| compound | symmetry | system | theory | remark | result | expt. |
|---|---|---|---|---|---|---|
| CsSb₂S₄ | P1̄ | neutral sulfur vacancy defect (site 4 of 4), relative to the pure elements, supercell of 28 atoms | vdW-DF-cx | doubtful: it includes the strain energy of another functional's geometry | ΔEf 1.55 eV | - |
| kalsilite (AlKSiO₄) | P6₃ | - | PBEsol | - | cell length a 5.158 Å; c-axis lattice parameter 8.807 Å | a = 5.16, c = 8.703 Å (kalsilite, hexagonal) |
| Ti3CN2 | P-3m1 | neutral H interstitial, 48-atom cell, from the pure elements | PBEsol | - | ΔEf 1.36 eV | - |
| MnBi2Se2Te2 | R3m | - | LDA | - | hole conductivity effective mass (directional harmonic mean) 0.118 m₀; highest spin moment of any atom 4.606 Bohr magnetons | - |
| rhombohedral perovskite lanthanum gallium oxide | - | - | MACE-MPA-0 (machine-learned potential) | - | V/N 12.1 Å³/atom | volume = 11.91 Å³/atom (diffraction) |
| titanium molybdenum nitride (TiMoN) | P3m1 | neutral nitrogen vacancy defect, calculated in a cell of 27 atoms | PBEsol | - | DOS within ~0.4 eV of EF 0.535 states/eV per atom | - |
| InYB₂N₄ | Cm | - | HSE06@PBE | - | theoretical band gap 1.86 eV | - |
| 2H-aluminium nitride | - | - | LDA | doubtful: it includes the strain energy of another functional's geometry | formation energy from the elements -1.73 eV/atom | formation enthalpy = -318.4 kJ/mol (wurtzite, 300 K) |
| MgSc intermetallic | C2/m | - | PBEsol | - | formation energy from the elements 0.01 eV/atom | - |
| LiFeP | P4/nmm | Pt substituting for Fe, 1 in 8 | r2SCAN | - | cell length a 3.721 Å; c-axis lattice parameter 5.819 Å; mean distance between the dopant and its 4 nearest neighbours 2.347 Å; relative change in mean atomic volume 2.255 % | - |
| high-temperature clinoenstatite (MgSiO3) | C2/c | (001) surface, 4.9 Å film | PBEsol | - | specific surface energy 1.10 J m-2 | - |
| indium scandium oxide (InSc₃O₆) | R3 | - | PBEsol | - | formation energy from the elements -3.10 eV/atom | - |
| hafnium titanium vanadium nitride (HfTiVN₃) | Imm2 | (0 1 0) facet, film thickness 4.4 Å | r2SCAN | doubtful | magnetic moment per atom 0.19 μ_B/atom | - |
| B2 FeCo(1 1 0) surface | Pm3̄m | film thickness 4.0 Å | PBE | - | DOS within ~0.2 eV of EF 0.770 states/eV per atom; electron spin polarization in an energy window around EF -57.62 %; highest spin moment of any atom 2.821 Bohr magnetons | - |
| anti-CdI2-type Ti2O | P-3m1 | (10-10) surface, 12.9 Å film | PBEsol+U | - | DOS within ~0.2 eV of EF 0.985 states/eV per atom | - |
| ordered Ga₀.₅Al₁.₅O₃ | R3 | neutral gallium vacancy defect, calculated in a cell of 40 atoms | PBEsol+D3 | - | total magnetic moment per cell 3 Bohr magnetons; highest spin moment of any atom 0.435 Bohr magnetons | - |
| beryllium magnesium oxide (Be₃MgO₄) | I4̄2m | gallium atom occupying a magnesium lattice site, substituted fraction x = 1/8 | r2SCAN | - | total magnetic moment per cell 1 Bohr magnetons; highest spin moment of any atom 0.136 Bohr magnetons | - |
| nickel monoboride (NiB) | Cmcm | (0 0 1) facet, film thickness 7.4 Å | PBE | - | work function 5.05 eV | - |
| alpha-lithium metaaluminate(112̄0) surface | R3̄m | film thickness 8.4 Å | PBE0@PBE | - | VBM depth below vacuum 7.55 eV | - |
| 4H-SiC | P63mc | (10-10) surface, 10.7 Å film, hydrogen-capped | PBE0@PBE | - | CBM depth below vacuum 1.72 eV | - |
| hafnium germanate (HfGeO₄) | Cmmm | nitrogen atom occupying an oxygen lattice site (next to 1 Ge and 2 Hf), x_N = 12.5% | LDA | - | total magnetic moment per cell 1 Bohr magnetons; highest spin moment of any atom 0.782 Bohr magnetons | - |
| tungsten telluride (WTe₂) | Pmn2₁ | iodine atom occupying a tellurium lattice site (site 1 of 4), x_I = 6.25% | PBE+D3(BJ) | - | DOS within ~0.4 eV of EF 0.281 states/eV per atom | - |
| ordered Sn₀.₅Ge₀.₅Se₂ | - | atomically thin sheet | PBE+D3+SOC | - | VBM depth below vacuum 5.78 eV | - |
| B27 iron monoboride(0 0 1) surface | - | film thickness 8.0 Å | LDA | doubtful: it includes the strain energy of another functional's geometry | specific surface energy 3.51 J m-2 | - |
| potassium metal (K) | Im3̄m | (1 1 1) facet, film thickness 12.0 Å | r2SCAN | doubtful: it includes the strain energy of another functional's geometry | specific surface energy 0.14 J m-2 | K (bcc, Im-3m): mean surface energy = 0.149 J/m² |
| ordered Ta₀.₅Nb₀.₅N | Cm | neutral niobium vacancy defect (6-fold site), relative to the pure elements, supercell of 24 atoms | r2SCAN | doubtful: it includes the strain energy of another functional's geometry | ΔEf 4.01 eV | - |
| VCrMo2N4 | P-3m1 | (11-20) surface, 4.2 Å film | SevenNet-0 (machine-learned potential) | - | specific surface energy 1.80 J m-2 | - |
| indium gallium aluminum phosphide (In₂GaAl₂P₅) | R3m | (112̄0) facet, film thickness 8.0 Å | PET-OMat-S (machine-learned potential) | - | specific surface energy 0.66 J m-2 | - |
| ordered HgSe₀.₄Te₀.₆ | C2 | - | PET-OMat-S+D3(BJ) (machine-learned potential) | - | lowest optical-branch frequency at the BZ center (negative for an imaginary mode) 20.26 cm^-1 | - |
| titanium tantalum silicide (TiTaSi₄) | C2 | antimony atom occupying a silicon lattice site (site 1 of 4), substituted fraction x = 1/20 | r²SCAN+SOC | doubtful: it includes the strain energy of another functional's geometry | substitution energy E_sub 2.32 eV | - |
| TiGeO4 | Cmmm | (010) surface, 12.9 Å film | HSE06 | - | CBM depth below vacuum 5.98 eV | - |
| magnesium scandium aluminum oxide (MgScAlO₄) | R3m | - | PBEsol | - | V/N 10.8 Å³/atom | - |